Simulation summary

DFT (PBE) gives La2NiMnO6 [I4/m] a V/N of 11.7 Å3/atom.
G₀W₀@r2SCAN gives BaNd2ZnO5 (barium neodymium zinc oxide) [I4/mcm, #140] (remark: 4f levels left out) a minimum direct gap from r²SCAN-based G₀W₀ of 5.33 eV and an energy difference between the lowest direct and fundamental quasiparticle gaps (G₀W₀, r²SCAN starting point) of 0.16 eV.
DFT (r2SCAN) gives Sr4Fe4O11 (strontium iron oxide) [P4/mmm, #123] a heat of formation of -2.32 eV atom⁻¹.
DFT (r2SCAN) gives CuFe2Cr3S8 [R-3m] a theoretical VBM–CBM gap of 0.22 eV.
hybrid DFT (HSE06) predicts that LCO (LiCoO2) [C2, #5] has a theoretical min. direct gap of 1.70 eV.
DFT (PBE) predicts that BaAc2P2 (barium actinium phosphide) [P4/nmm, #129] has a density of 5.71 g/cc, an E_hull (compound itself excluded from the hull) of 12 meV per atom, an E_coh of 4.42 eV atom⁻¹ and a DOS at the Fermi level of 0.64 per eV per atom.
DFT (r2SCAN) gives Y3Au4Ge4 [Immm] a magnetic moment of 0.00 μB per atom.
r2SCAN+U predicts that CuFeLaO5Sr [P2/m, #10] has a density of 6.18 g/cc and an E_hull (compound itself excluded from the hull) of 60 meV per atom.
DFT (r2SCAN) predicts that Na3AgO2 (sodium silver oxide) [Ibam, #72] has a V/N of 14.3 Å3/atom. Experiment gives Na3AgO2 (Ibam) a volume of 14.74 Å³/atom (diffraction).
DFT (r2SCAN) predicts that Ca2Mn2CoAs3 (calcium manganese cobalt arsenide) [Cmcm, #63] has a heat of formation of -0.81 eV atom⁻¹.
DFT (r2SCAN) predicts that GdCr3Si2 (gadolinium chromium silicide) [P6/mmm, #191] has a heat of formation of -0.28 eV atom⁻¹.
hybrid DFT (HSE06) gives titania-B a theoretical VBM–CBM gap of 4.38 eV. As measured, TiO2 (C2/m) has a band gap of 3.0 eV (TiO2 (B), n-type).